First-principles data

Calculations on ZrTa₃Nb₄N₈ (zirconium tantalum niobium nitride) [P3m1] (at 9 GPa) with MACE-MPA-0 (machine-learned potential) yield a volume per atom of 10.7 Å³/atom. With GFN1-xTB (tight binding), we obtain for inverse spinel MgGa₂O₄ [Imma] a volume per atom of 10.6 Å³/atom. Calculations on Sn₅C₃Ge₂ [P3m1] with WC yield a volume per atom of 20.7 Å³/atom. Calculations on the Mo-Ag compound MoAg [R3̄m] with DFT-r2SCAN yield a volume per atom of 16.2 Å³/atom. With PET-OMat-S (machine-learned potential), we obtain for the Hf-Ni-Sn compound HfNi₄Sn [F4̄3m] a volume per atom of 13.7 Å³/atom. With DFT-r2SCAN, we obtain for TiW [Cmmm] (+3% biaxial strain in the (010) plane) a volume per atom of 16.5 Å³/atom. With r2SCAN+rVV10, we obtain for LaC₆ (lanthanum carbide) [Pm3̄m] a volume per atom of 10.4 Å³/atom. Calculations on GaAlN2 [P-4m2] with DFT-PBEsol yield a volume per atom of 10.9 Å³/atom. Calculations on tetragonal PbTiO₃ [P4mm] (+2% biaxial strain in the (110) plane) with DFT-PBEsol yield a volume per atom of 13.0 Å³/atom. Experimentally, unstrained PbTiO3 (P4mm) has a volume of 12.66 Å³/atom (90 K, diffraction). Calculations on ordered In₀.₅Ga₀.₅P₀.₂₅Sb₀.₂₅As₀.₅ [C2] with DFT-PBE yield a volume per atom of 27.2 Å³/atom. Calculations on Pb2ZrGeN4 [Cm] (-3% biaxial strain in the (100) plane) with DFT-PBEsol yield a volume per atom of 15.7 Å³/atom. Calculations on the Ag-Al compound AgAl [P6̄m2] with DFT-r2SCAN yield a volume per atom of 16.4 Å³/atom. Measurements on AgAl (R-3m) find a volume of 17.18 Å³/atom (diffraction).